First-principles data

Au4InBiSb2 in I4/mmm / r2SCAN meta-GGA / B0: 84 GPa
ScFeRu2C in P4/mmm / r2SCAN meta-GGA / real dielectric function ε1(633 nm): 11 / imaginary relative permittivity (2nk) at 633 nm: 22
MgNiCo5O12 in P1 / r2SCAN+U+rVV10 shifted to the HSE06 gap / refractive index n for 589 nm light polarised normal to (001): 2.53 / refractive index for 589 nm light polarised at an angle of 28° to the b-axis: 3.24 / refractive index at 589 nm for light polarized at 58° to a: 3.26
copper selenite (CuSeO3) in P-1 / r2SCAN+U / calculated minimum vertical gap between the valence and conduction bands: 1.67 eV
YFe2Ge2 in I4/mmm / r2SCAN meta-GGA / bandwidth of hyperbolic dispersion: 0.00 eV / average interband ε₂ between 800 and 2500 nm: 26
Ba2Lu2O5 in P4/mmm / r2SCAN meta-GGA / calculated hydrostatic deformation potential of the lowest direct gap (dE/d ln V): -1.86 eV / bulk modulus of elasticity: 102 GPa
Cs2Hg(NO3)2 in C2/m / r2SCAN meta-GGA / energy above the convex hull: 49 meV per atom / E_coh per atom: 3.51 eV per atom / density: 4.21 g cm⁻³ / formation energy with SOC: -0.918 eV per atom
TlAl(BO3)2 in R-3 / r2SCAN meta-GGA / heat of formation: -2.35 eV per atom
V13Rh3 in Amm2 / r2SCAN meta-GGA / absorption cross section per unit volume of a small sphere in water from 400 to 700 nm: 9.9 μm²/μm³ / absorption cross section per unit volume of a small sphere in water from 700 to 1350 nm: 3.2 μm²/μm³
Cs2VTe3 in Cmcm / r2SCAN+rVV10 / largest local spin moment inside an integration sphere: 1.37 μ_B
Ti2TaIn in P4/mmm / r2SCAN meta-GGA / density of states at the Fermi energy including spin-orbit interaction: 0.70 per eV per atom
Tl2Cu2HfS4 in C2/m / HSE06 hybrid DFT / calculated bandgap energy: 1.19 eV
CsAgBr6 in P-1 / r2SCAN+rVV10 / electron mass 24° off the [110] direction: 0.34 m0 / electron effective mass me* at 8° from the (001) normal: 0.48 m0 / effective electron mass along a direction 18° from [010]: 11 m0
K3Cr(AsO4)2 in P-3m1 / r2SCAN+U / energy above the convex hull: 41 meV per atom / density: 3.72 g cm⁻³
La2PdPtSn4 in Pm / r2SCAN meta-GGA / La 5d partial density of states at the Fermi level per eV per La atom: 0.45 / La 4f partial density of states at the Fermi level per eV per La atom: 0.10 / Pd 4d partial density of states at the Fermi level per eV per Pd atom: 0.23 / Pt 5d partial density of states at the Fermi level per eV per Pt atom: 0.23 / Sn 5s partial density of states at the Fermi level per eV per Sn atom: 0.046 / Sn 5p partial density of states at the Fermi level per eV per Sn atom: 0.28
Pt9GaAl2 in P4/mmm / r2SCAN meta-GGA / nearest-neighbour Pt–Al distance: 2.73 Å / minimum Pt–Pt interatomic distance: 2.74 Å / nearest-neighbour Pt–Ga distance: 2.75 Å
Pt5Ga3 in Pbam / r2SCAN meta-GGA / density of states at the Fermi energy including spin-orbit interaction: 0.30 per eV per atom
MgZnMnSiO6 in Cmce / HSE06 hybrid DFT / calculated minimum vertical gap between the valence and conduction bands: 3.20 eV
C13H19NO6 in P2_1 / r2SCAN+rVV10 / nearest-neighbour H–O distance: 0.99 Å / nearest-neighbour C–H distance: 1.08 Å / nearest-neighbour C–O distance: 1.21 Å / nearest-neighbour C–N distance: 1.33 Å
V3Fe3C in Fd-3m / r2SCAN meta-GGA / d ln M/d ln V: 1.64 / bulk modulus of elasticity: 192 GPa
BiZnInF6 in P312 / r2SCAN meta-GGA / average Bader volume of Bi: 18.5 Å^3 / average Bader volume of Zn: 8.7 Å^3 / average Bader volume of In: 31.0 Å^3 / average Bader volume of F: 17.2 Å^3
Cs3KHg2F8 in P-3m1 / r2SCAN meta-GGA / basal-plane hole effective mass: 6.8 m0 / hole mass parallel to the c-axis: 11 m0
EuIrGe3 in I4mm / r2SCAN meta-GGA / (ρλ)_max (worst transport axis): 24.8 ×10⁻¹⁶ Ω m²
Ce4HfO10 in R-3m / r2SCAN shifted to the HSE06 gap / RI at 589 nm (polarization ⊥ c): 2.48 / index of refraction for c-polarized light (589 nm): 2.51
ScMg2Ga6 in P6/mmm / r2SCAN meta-GGA / Mg quadrupolar coupling magnitude: 1.85 MHz / maximum magnesium nuclear quadrupole resonance (NQR) frequency: 0.554 MHz / principal EFG component Vzz at the Ga site: 5.20 ×10²¹ V/m² / asymmetry parameter of the electric field gradient at Ga: 0.61 / Ga quadrupolar coupling magnitude: 21.5 MHz / maximum gallium nuclear quadrupole resonance (NQR) frequency: 11.4 MHz
CoNbTe2 in P2_1/c / r2SCAN+rVV10 / atomic volume: 22.8 Å³ per atom; vs lab value: volume 22.37 Å³/atom (298 K, diffraction)
Y6CN2S2 in C2/m / r2SCAN meta-GGA / principal EFG component Vzz at the C site: -1.33 ×10²¹ V/m² / asymmetry parameter of the electric field gradient at C: 0.33 / principal EFG component Vzz at the N site: -1.28 ×10²¹ V/m² / asymmetry parameter of the electric field gradient at N: 0.17 / N quadrupolar coupling magnitude: 0.631 MHz / maximum nitrogen nuclear quadrupole resonance (NQR) frequency: 0.499 MHz
RbGeIO6 in P312 / r2SCAN meta-GGA / B/G ratio: 2.00 / longitudinal elastic wave velocity (vl): 4.82 km s⁻¹ / transverse wave speed cT: 2.64 km s⁻¹ / average acoustic velocity: 2.95 km s⁻¹ / Debye temperature: 350 K / minimum lattice contribution to the thermal conductivity: 0.90 W/(m·K)
AgIn3As2S2 in P-4m2 / r2SCAN+rVV10 / basal-plane hole effective mass: 0.55 m0 / hole mass parallel to the c-axis: 0.85 m0
Sr2Pd5Sn4 in Fmmm / r2SCAN meta-GGA / Sr 4d partial density of states at the Fermi level per eV per Sr atom: 0.54 / Pd 4d partial density of states at the Fermi level per eV per Pd atom: 0.32 / Sn 5s partial density of states at the Fermi level per eV per Sn atom: 0.074 / Sn 5p partial density of states at the Fermi level per eV per Sn atom: 0.65
Fe2NiAu in P4/mmm / r2SCAN meta-GGA / stiffness coefficient c11: 239 GPa / stiffness coefficient c12: 173 GPa / stiffness coefficient c13: 125 GPa / stiffness coefficient c33: 289 GPa / stiffness coefficient c44: 96.8 GPa / stiffness coefficient c66: 146 GPa
ZrTi3N4 in Cmmm / r2SCAN meta-GGA / principal EFG component Vzz at the Zr site: 0.83 ×10²¹ V/m² / asymmetry parameter of the electric field gradient at Zr: 0.44 / Zr quadrupolar coupling magnitude: 3.55 MHz / maximum zirconium nuclear quadrupole resonance (NQR) frequency: 1.03 MHz